We ran DFT (PBEsol) on ordered NbCoSi$_{0.5}$Ge$_{0.5}$ in P$\bar{4}$m2, no. 115 (-1.2% uniaxial strain along [001]) and found that its m$_e$* is 0.22 m₀.

We ran DFT (PBEsol) on CoPd$_2$NiSi$_4$ in Pm, no. 6 (-3% biaxial strain in the (001) plane) and found that its cell volume per atom is 12.6 A^3/atom.

We ran DFT (PBEsol) on MoIrCu2Al2 in Fmm2 and found that its K$_0$ is 192 GPa.

We ran r2SCAN meta-GGA on Zn$_2$SiO$_4$-II (at 5 GPa) and found that its cell volume per atom is 11.0 A^3/atom. Experiment gives Zn2SiO4 (R-3) at ambient pressure a volume of 12.52 Å³/atom (diffraction).

When La2Cr2C3 in C2/m (on the lattice of La2Mo2C3) is calculated with vdW-DF2, the calculated band gap is 0.00 eV.

When BaCu$_2$Si in R3m, no. 160 is calculated with MACE-MPA-0 (machine-learned potential), the c$_{44}$ is 1.64 GPa and the Hill-averaged Poisson ratio is 0.360.

When YLuH$_2$O$_2$S$_2$ in Pm, no. 6 (+2.4% biaxial strain in the (001) plane, other dimensions held) is calculated with r2SCAN meta-GGA, the calculated lowest direct band-gap energy E$_{dir}$ is 3.547 eV.

We ran DFT (PBEsol) on Zr4HfAlN6 in C2/m (+1% biaxial strain in the (001) plane, other dimensions held) and found that its density of states within about 0.4 eV of the Fermi energy is 0.281 states/eV per atom, its energy relative to the unstrained structure is 3.322 meV per atom and its mean biaxial stress (tension positive) is 4.207 GPa.